Calculated properties

Q: What does r²SCAN give for the Sr-Mg-Ni compound SrMg₂Ni in Cmcm?
A: The volume is 24.2 Å³ per atom.

Q: What does vdW-DF-C09 give for anti-K2NiF4-type Ca₄Bi₂O?
A: The volume is 25.6 Å³ per atom.

Task: estimate the PBEsol result for MgNi4Ga3 in R-3m (at 2 GPa).
Answer: volume 12.0 Å³ per atom

Q: What does r²SCAN give for CsTlRuBr6 in P42/mmc?
A: The volume is 32.2 Å³ per atom.

Q: What does LDA give for LaLuO3 in P3m1?
A: The volume is 13.9 Å³ per atom.

Task: estimate the rVV10 result for C4N4O4Ge in P21/c.
Answer: volume 14.2 Å³ per atom

Q: What does AM05 give for the Hf-Ni-Hg compound HfNi₄Hg in F4̄3m?
A: The volume is 13.0 Å³ per atom.

Q: What does LDA give for β-lithium phosphate (-3% uniaxial strain along [100])?
A: The volume is 9.1 Å³ per atom.
Experiment gives unstrained Li3PO4 (Pmn21) a volume of 9.72 Å³/atom (diffraction).

Task: estimate the PET-MAD-S 1.6 (machine-learned potential) result for francium calcium phosphide (Fr₄CaP₂) in R3̄m.
Answer: volume 50.1 Å³ per atom

Q: What does HSE06 give for strontium stannate in R3̄?
A: The volume is 14.7 Å³ per atom.
In experiments on SrSnO3 (Pnma), the volume is 13.07 Å³/atom (diffraction).

Task: estimate the PBEsol result for Mg1 Se3 Te1 Zn3 in P3m1.
Answer: volume 24.7 Å³ per atom

Q: What does PET-OMAD-S (machine-learned potential) give for the Ta-Nb-Al compound Ta₂NbAl₅ in I4/mmm?
A: The volume is 16.0 Å³ per atom.

Q: What does PET-OMat-S (machine-learned potential) give for the Hf-Co-In compound Hf₂CoIn in P4/mmm?
A: The volume is 18.8 Å³ per atom.

Task: estimate the SCAN result for the W-Ru-Ni compound W₂RuNi in P4/mmm.
Answer: volume 13.7 Å³ per atom

Q: What does PET-OMAD-S+D3(BJ) (machine-learned potential) give for Cl1 Cu4 I3 in P4̄3m (-1.5% biaxial strain in the (001) plane)?
A: The volume is 23.2 Å³ per atom.

Task: estimate the r²SCAN+D4 result for C₆H₃F₃ in C2/c (at 4.5 GPa).
Answer: volume 8.7 Å³ per atom
In experiments on C6H3F3 (C2/c) at ambient pressure, the volume is 11.65 Å³/atom (233 K, diffraction).

Q: What does SCAN give for zirconium titanium silicide (ZrTiSi) in I4/mmm?
A: The volume is 17.5 Å³ per atom.

Task: estimate the PET-OMat-S+D3(BJ) (machine-learned potential) result for C6Cl2N2S4 in P21/c.
Answer: volume 16.5 Å³ per atom
Measurements on it find a volume of 16.90 Å³/atom (293 K, diffraction).

Task: estimate the rVV10 result for CH8N4O4Te in P-1 (+1% biaxial strain in the (100) plane).
Answer: volume 9.6 Å³ per atom

Task: estimate the r²SCAN+D3(BJ)-ATM result for the Nb-Pd compound Nb₄Pd₃ in P6/mmm.
Answer: volume 16.5 Å³ per atom

Q: What does LDA give for HgMgSeTe in R3m?
A: The volume is 29.7 Å³ per atom.

Q: What does EAM (force field) give for the Co-Ni compound CoNi in Pmma (at 20 GPa)?
A: The volume is 10.0 Å³ per atom.

Q: What does PET-OMat-S (machine-learned potential) give for Ni2AuSn4 in R-3m (at 8 GPa)?
A: The volume is 18.8 Å³ per atom.

Task: estimate the BEEF-vdW result for the Mg-V-Ir-Ga compound MgVIr₄Ga₂ in P4/mmm.
Answer: volume 14.4 Å³ per atom